| Crystal | Space group | System | Theory | Computed band gap [eV] | measured |
|---|---|---|---|---|---|
| (001)-oriented bcc elemental iron surface | #229 | 12.6 Å slab | PBEsol | 0.0 | bulk Fe (Im-3m): band gap 0 eV (a metal, no gap) |
| (100)-oriented anatase-type zirconium oxide surface | - | 6.0 Å slab | HSE06@PBE | 5.5 | ZrO2 (phase not stated): band gap 5.8 eV (gate oxide) |
| MoSeTe | #164 | - | LDA | 0.4 | - |
| AgInI4 | P2/m | sheet, 2 layers | HSE06 | 1.5 | - |
| anti-Ruddlesden-Popper Sr₄Sb₂O | - | - | HSE06@PBE | 1.6 | - |
| In₃GaP₄ | #215 | - | HSE06@PBE | 1.5 | In0.75Ga0.25P (P63mc): band gap 1.6 eV (nanostructure, 10 K, photoluminescence assigned to band-to-band emission) |
| (100)-oriented barium zinc oxysulfide surface | #63 | 5.9 Å slab | HSEsol | 3.2 | bulk BaZnOS (Cmcm): band gap 3.9 eV (powder, diffuse reflectance) |
| CoNiB | Ima2 | - | PBEsol | 0.0 | - |
| (112̄0)-oriented NiZnGaBi surface | #156 | 4.1 Å slab | LDA | 0.0 | - |
| Cd2Zn2S3Se | Pmm2 | - | HSE06@PBE | 2.0 | - |
| (100)-oriented CaYAgGe surface | #12 | 5.5 Å slab | PBE | 0.0 | - |
| nickel | - | (0001)-cut slab, approx. thickness 10 Å, Cu instead of the outermost Ni | vdW-DF2 | 0.0 | - |
| Mg₂SiGeO₆ | #8 | - | TPSS | 3.6 | - |
| Mg2CdO3 | I4/mmm | - | PBEsol | 1.1 | - |
| SnPbPCl | #10 | - | LDA | 0.0 | - |
| LiAgF2 | I-42d | (110) surface, 9.2 Å film | HSE06@PBE | 3.6 | - |